We ran r²SCAN0 on Pb4STe3 [C2/m] (under uniaxial strain of +0.75% in the [010] direction) and found that its calculated energy gap is 1.88 eV.

When SnGeN2 [P63/mmc] is calculated with DFT (PBEsol), the calculated energy gap is 0.00 eV.

When OsSbS [P21/c] is calculated with r²SCANh, the calculated min. direct gap is 1.995 eV. In the lab, it shows a band gap of 1.2 eV (powder, 300 K, handbook value).

When Zr3VN4 [Pmm2] is calculated with HSE06 hybrid DFT, the calculated energy gap is 0.00 eV.